DFT results

Crystal; Symmetry; System; Functional; Volume [A^3/atom]; measured
CaPd3Au2; Cmmm; -; DFT (r2SCAN); 18.9; -
In2Al3As3P2; R3m; -; DFT (r2SCAN); 24.0; -
CsRbNaAlH6; F-43m; +1% biaxial strain in the (001) plane; AM05; 15.2; -
YHfPt4Zn2; P-6m2; -; BEEF-vdW; 18.4; -
ZnZr2Sn; I4/mmm; -; DFT (PBEsol); 19.6; -
ScCuZnAl; F-43m; -; DFT (r2SCAN); 15.2; -
ZnGeN2; R-3m; -; mBEEF; 9.5; ZnGeN2 (Pna21): volume = 11.40 Å³/atom (diffraction)
Ti5MoCo4; P4/mmm; +0.75% biaxial strain in the (110) plane; hybrid DFT (HSE06); 13.5; -